DFT (PBEsol) predicts that trigonal Sc₃GeS₂ (P3̄m1) has a compression modulus of 95 GPa.
DFT (r2SCAN) gives hexagonal HfN(112̄0) (P6₃/mmc) (4.7 Å thick layer) an average nearest-neighbor distance ⟨dNN⟩ of 2.117 Å, a slab thickness d between the centres of the outermost atoms of 3.170 Å and a smallest interatomic separation of 2.058 Å.
DFT (PBEsol) gives monoclinic Ge₂Sb₃O₁₀ (C2/m) a ΔHf of -1.4 eV/atom.
N12 gives hexagonal KTe(112̄0) (P6₃/mmc) (5.6 Å thick layer) an ionization potential (IP) of 3.0 eV.
hybrid DFT (HSE06) gives a neutral S interstitial in In2S5 (Cc) (28-atom cell, In-rich) (remark: doubtful: this method may have relaxed the cell to another structure than the given one) an E_form of 2.0 eV.
DFT (r2SCAN) predicts that monoclinic Zr₅Se₅O₃ (Cm) (remark: doubtful: the cell and its end members may not have kept one structure) has an alloy formation enthalpy from the R3̄m parent compounds Zr₅O₈ and Zr₅Se₈ of 26.04 meV atom⁻¹.
hybrid DFT (HSE06) predicts that strontium on the vanadium site in ilmenite-type CuVO₃ (R3̄) (sublattice concentration 1/8) has a calculated energy separation between the highest filled and lowest empty states of 0.867 eV, a total magnetic moment per cell of 3 Bohr magnetons and a largest on-site spin moment of 0.721 Bohr magnetons.
DFT (PBEsol) predicts that tetragonal ScNb₂Si₂(100) (P4/mbm) (6.9 Å thick layer) has a work function φ of 4.0 eV.
DFT-LDA predicts that orthorhombic Pb₅Se₃Te₂ (Immm) (remark: doubtful: it includes the strain energy of another functional's geometry) has a ΔHf of -0.4 eV/atom.
PET-MAD-S 1.6 (machine-learned potential) predicts that monoclinic Ag₅Te₂Se (C2/c) (remark: without LO-TO splitting) has a highest Γ-point phonon frequency of 213 cm^-1.
r2SCAN+rVV10 predicts that rhombohedral SnS₂ (R3̄m) has a calculated maximum gap around the Fermi energy of 1.678 eV and a calculated energy separation between the highest filled and lowest empty states of 1.678 eV. As measured, SnS2 (hexagonal, P-3m1) has a band gap of 2.3 eV.
DFT (PBEsol) gives monoclinic BaSrPtO₃(100) (C2/m) (19.4 Å thick layer) an ionization potential (IP) of 2.1 eV.
hybrid DFT (HSE06) gives boron on the carbon site (next to 3 Hf and 3 Nb) in rhombohedral HfTaNb₂C₄ (R3m) (sublattice concentration 1/16) a density of electronic states g(E) within roughly 0.4 eV on either side of the Fermi level of 0.252 states/eV per atom.
hybrid DFT (HSE06) predicts that a two-dimensional structure of AuInTe₂ has a CBM depth below vacuum of 3.7 eV.
HISS predicts that MnP-type PdGe(110) (9.1 Å thick layer) (remark: doubtful: it includes the strain energy of another functional's geometry) has an E_surf of 1.3 J/m2.
optB88-vdW predicts that monoclinic Y₃Sc₃In₂N₈ (P2/m) (remark: doubtful: it includes the strain energy of another functional's geometry) has a ΔHf of -1.7 eV/atom.
PET-MAD-S 1.6 (machine-learned potential) predicts that orthorhombic CaSn₂Bi₂(001) (Cmcm) (6.9 Å thick layer) has an E_surf of 0.5 J/m2.
DFT (PBEsol) predicts that tetragonal Tl₄CdHgSi₂Te₈ (P4̄2m) has an alloy formation enthalpy from the I4̄2m parent compounds Tl₂HgSiTe₄ and Tl₂CdSiTe₄ of 0.044 meV atom⁻¹.
DFT (r2SCAN) predicts that orthorhombic Sn₆Si₃Ge (Imm2) has a mean bond length at the Ge site for 4-fold coordination of 2.583 Å.
HISS predicts that orthorhombic Ta₂W(001) (Cmcm) (9.2 Å thick layer) (remark: doubtful: it includes the strain energy of another functional's geometry) has an E_surf of 3.2 J/m2.
r2SCAN+SOC predicts that scandium on the tantalum site in tetragonal Ta₂VRh (P4₂/mmc) (sublattice concentration 1/16) has a density of electronic states g(E) within roughly 0.4 eV on either side of the Fermi level of 0.756 states/eV per atom.
r2SCAN+SOC gives SrTiO3 (R-3c) a calculated maximum gap around the Fermi energy of 2.320 eV and a calculated energy separation between the highest filled and lowest empty states of 2.320 eV. In experiments on SrTiO3 (Pm-3m), the band gap is 3.2 eV (powder, photoelectrochemical photocurrent spectrum).
BEEF-vdW gives indium on the aluminum site in cubic NbIrCuAl (F4̄3m) (sublattice concentration 1/8) an energy of substitution of 1.2 eV.
r2SCAN+SOC predicts that neutral antisite bismuth on the phosphorus sublattice in triclinic Ba₅Bi₂P (P1̄) (32 atoms per supercell, pure elements as reference) (remark: doubtful: it includes the strain energy of another functional's geometry) has an E_form of 0.6 eV.
BEEF-vdW gives the (10-10) surface of TaV2 (P63/mmc) (4.4 Å film) a work function φ of 4.3 eV.
HSE12 gives Te substituting for P in In4NP2As (Pmm2) (1 in 8) a density of electronic states g(E) within roughly 0.4 eV on either side of the Fermi level of 0.084 states/eV per atom.
HISS gives monoclinic NbCuTe₂(001) (P2₁/m) (13.8 Å thick layer) (remark: doubtful: it includes the strain energy of another functional's geometry) an E_surf of 0.5 J/m2.
mBEEF gives Sc3CoAu2 (P4/mmm) a density of electronic states g(E) within roughly 0.4 eV on either side of the Fermi level of 0.586 states/eV per atom, a spin polarization near EF of 3.45 % and a largest on-site spin moment of 1.455 Bohr magnetons.
DFT (PBEsol) predicts that the neutral silicon self-interstitial in tetragonal Ca₂Pt₃NiSi₄ (P4̄m2) (30-atom simulation cell) has a density of electronic states g(E) within roughly 0.4 eV on either side of the Fermi level of 0.404 states/eV per atom.
vdW-DF-C09 gives orthorhombic Ti₁₂Sn₃Pb (Imm2) (remark: doubtful: it includes the strain energy of another functional's geometry) an alloy formation enthalpy from the Cmcm parent compounds Ti₃Sn and Ti₃Pb of 0.638 meV atom⁻¹.
DFT (PBEsol) gives tetragonal SrCaO₂(110) (P4/mmm) (7.4 Å thick layer) an ionization potential (IP) of 3.7 eV.
DFT (PBEsol) gives triclinic Zn₅Te₂SSe₂ (P1) a calculated electronic band gap of 1.3 eV.